Computed values

[PBE] ordered Ge0.2Si0.8C [R3m, no. 160]: hole eff. mass (directional harmonic avg.) = 0.512 m₀
[PBEsol] WVS4, sheet: calculated E_g = 0.00 eV
[PBEsol] V2CSi [R-3m, no. 166], ε_biax = +1.5% in the (0001) plane (remark: doubtful: the average over energy may be far from the value at the Fermi level itself, and can even change the other way): DOS near E_F (about ±0.2 eV) = 1.006 states/eV per atom
[SCAN] 312 MAX phase Ti3C2Ge: calculated E_g = 0.00 eV; vs measured: band gap = 0 eV (MAX phase, a metal, no gap)
[WC] Mo2Al [I4/mmm, no. 139], lattice fixed to that of Cr2Al: DOS near E_F (about ±0.2 eV) = 0.969 states/eV per atom, ⟨v_F⟩ = 3.232 10⁵ m/s
[r²SCAN+D3(BJ)] TiBr4 [C2/c, no. 15]: effective mass of electrons = 4.26 m₀
[PBEsol] w-BN [P63mc], +1% biaxial strain in the (10-10) plane: mean atomic volume = 6.0 Å3/atom; vs measured: unstrained BN (F-43m): volume = 5.91 Å³/atom (diffraction)
[PBE] AuNiCu4Ga4 [P4mm, no. 99]: calculated E_g = 0.00 eV